Calculations on RbKMnFe4O9 (P-1) with r2SCAN+U yield a density ρ of 4.27 g/cm3.
Calculations on Ba2TiReO6 (P4/mmm) with r2SCAN+U yield a largest site-resolved magnetic moment of 1.12 Bohr magnetons and a lowest energy among non-FM spin configurations, referenced to FM of -371 meV per magnetic atom.
Calculations on ScFe4P12 (Im-3) with r2SCAN meta-GGA yield a calculated bandgap of 0.00 eV.
Calculations on CrSbF8 (C2/c) with r2SCAN+U yield an enthalpy of formation of -2.64 eV atom⁻¹.
With r2SCAN meta-GGA, we obtain for Cs3FeO3 (P-62m) an enthalpy of formation of -1.46 eV atom⁻¹.
Calculations on Tl2Hg3S4 (C2/c) with r2SCAN meta-GGA yield an electronic contribution to the dielectric constant from r2SCAN of 8.34.
With r2SCAN meta-GGA, we obtain for CaCuO2 (Cmcm) an enthalpy of formation of -1.99 eV atom⁻¹.
Calculations on MgFeF6 (Cmmm) with r2SCAN+U yield a largest site-resolved magnetic moment of 3.28 Bohr magnetons, a spontaneous magnetization of 0.00 T and a lowest energy among non-FM spin configurations, referenced to FM of -12.5 meV per magnetic atom.
With r2SCAN meta-GGA, we obtain for PmMgAg2 (Fm-3m) a modulus of rigidity of 3.5 GPa and a tensile modulus of 10.4 GPa.
Calculations on NaClO4·H2O (C2/c) with an optimally tuned hybrid yield a calculated bandgap of 10.99 eV.
With DFT (PBE), we obtain for HfWSiO7 (P63mc) a cell volume per atom of 19.8 Å3/atom.
Calculations on Li4Rh2GaPb (I-42d) with DFT (PBE) yield an enthalpy of formation of -0.39 eV atom⁻¹.
As measured, KNi2Se2 (I4/mmm) has a volume of 20.49 Å³/atom (300 K, diffraction). Calculations on KNi2Se2 (I4/mmm) (compare: mixture) with DFT-LDA yield a V0 (LDA) of 18.28 Å3/atom, a formation energy in the local density approximation of -0.569 eV atom⁻¹ and a LDA max. site moment of 0.00 Bohr magnetons.
With r2SCAN+D4, we obtain for La2GeI2 (P-3m1) a density ρ of 5.24 g/cm3 and a signed distance to the hull of all other phases (positive above) of -19 meV per atom.
As measured, TiF3 (R-3c) has a density of 3 g/cm³ (powder) and a cohesive energy of 5.36 eV per atom (heats of formation). Calculations on TiF3 (P63/mcm) with r2SCAN+rVV10 yield a density ρ of 3.37 g/cm3, a signed distance to the hull of all other phases (positive above) of 237 meV per atom and a cohesive energy Ec of 5.33 eV atom⁻¹.
With r2SCAN meta-GGA, we obtain for LuZrIrZn (P4/nmm) a modulus of rigidity of 44 GPa and a tensile modulus of 117 GPa.
With HSE06 hybrid DFT, we obtain for KHPO3F (P21) a calculated bandgap of 7.44 eV.
Calculations on NaPd4P2 (R-3m) with r2SCAN+rVV10 yield a magnetization M of 0.00 μB per atom.
Calculations on CrSnF8 (Cmmm) with r2SCAN+rVV10 yield a density ρ of 4.49 g/cm3, a signed distance to the hull of all other phases (positive above) of 35 meV per atom and a cohesive energy Ec of 4.10 eV atom⁻¹.
Calculations on HoTl (P4/mmm) with DFT (PBE) yield an enthalpy of formation of -0.32 eV atom⁻¹.
Calculations on CaPbN2 (R-3m) with r2SCAN meta-GGA yield a cell volume per atom of 14.3 Å3/atom.
Calculations on Zn2P2S6 (C2/m) with r2SCAN meta-GGA yield a modulus of rigidity of 15 GPa and a tensile modulus of 38 GPa.
With r2SCAN+rVV10, we obtain for cubic LiZnSb a modulus of rigidity of 37 GPa and a tensile modulus of 90 GPa.
Calculations on LiV4O5 (I4/m) with r2SCAN meta-GGA yield a cell volume per atom of 9.3 Å3/atom.
Calculations on CsTi4Sb12 (Im-3) with r2SCAN meta-GGA yield a cell volume per atom of 28.6 Å3/atom.
Experimentally, CsI (B2 (CsCl type), Pm-3m) has a band gap of 6.4 eV (at zero pressure). With HSE06 hybrid DFT, we obtain for CsI (P-6m2) a calculated bandgap of 4.59 eV.
Calculations on Tc2N (P63/mmc) with r2SCAN meta-GGA yield a modulus of rigidity of 181 GPa and a tensile modulus of 466 GPa.
Calculations on Cs2CuFeF6 (I4/mmm) with r2SCAN+U yield a largest site-resolved magnetic moment of 4.03 Bohr magnetons, a spontaneous magnetization of 0.00 T and a lowest energy among non-FM spin configurations, referenced to FM of -8.6 meV per magnetic atom.
Calculations on Hf2RuAl3 (R-3m) with DFT (PBE) yield an enthalpy of formation of -0.56 eV atom⁻¹.
With derived from G₀W₀@HSE06, we obtain for α-CaH2 a G0W0 correction to the HSE06 band gap of 1.34 eV.
Calculations on Mn3Se2S (Cmcm) with PBE, unrelaxed yield a PBE average altermagnetic splitting of 0.210 eV, a maximum altermagnetic spin splitting (PBE) of 0.93 eV and a maximum local magnetic moment (PBE) of 4.07 Bohr magnetons.
Calculations on MoNi6Rh2 (P-31m) with DFT (PBE) yield a density ρ of 9.82 g/cm3, a cohesive energy Ec of 5.12 eV atom⁻¹ and a total density of states (TDOS) at EF of 1.54 per eV per atom.